First-principles data

Compound	Space group	Case	Theory	Remark	Maximum spin magnetic moment on a single atom [μ_B]	experimental value
Ni3O8SnTe	Fdd2	-	PBE+U	-	1.780	-
Ba3Sr2V4O15	P-3m1	-	r2SCAN	-	0.000	-
Na2CuO2	Immm	-	TPSS	-	0.535	-
Co4Ga11Zn	P2/m	-	PBE	-	0.000	-
O4V2Zn	I4_1/a	-	PBE+U	-	1.900	O4V2Zn (Fd-3m): ordered moment = 0.8 μB (for V)
CoRh2O4 (cobalt rhodite)	Fd-3m	under an applied pressure of 6 GPa	r2SCAN	-	2.554	CoRh2O4 (Fd-3m): ordered moment = 3.11 μB (for Co, at 4 K, by neutron diffraction, on a powder)
CoCsF5Rb2	P4/mbm	-	r2SCAN	-	2.700	-
MnBr2 (manganese dibromide)	C2/m	(001) plane strained biaxially by -0.8%	LDA	-	4.731	unstrained MnBr2 (CdI2 type, P-3m1): ordered moment = 5 μB (for Mn)
CrCs4F12Pt	R-3m	-	PW91	-	1.887	-
cubic perovskite CaFeO3	Pm-3m	-	PBEsol	doubtful: the k-mesh, or the interpolation on it, may be too coarse	2.746	CaFeO3 (Pnma): ordered moment = 3.5 μB (for Fe, the larger of two Fe moments, in a spiral model, at 15 K, by neutron diffraction, on a powder)
PdNi3F8	R-3	-	r2SCAN	-	1.760	-
RbFeF4 (rubidium tetrafluoroferrate(III))	P4/mmm	-	HSE06	-	4.316	-